Calculated properties

crystal, symmetry, method, atomic volume [A^3/atom], expt.
Zr5Pt, "P4/mmm, tetragonal", r²SCAN, 22, -
VCrAlC, P63mc, r²SCAN, 12, -
CdS, Pm-3n, r²SCAN+rVV10, 31, CdS (F-43m): volume = 24.81 Å³/atom (diffraction)
La2RuIn3, P63/mmc, r²SCAN, 24, -
RbBePaSe4, "P21/m, monoclinic", r²SCAN+rVV10, 26, -
Sr4RhZn3, Pmm2, r²SCAN, 30, -
YAgSnS3, P21/m, r²SCAN, 23, -
Ca2FePtO6, C2/m, r²SCAN+U, 11, -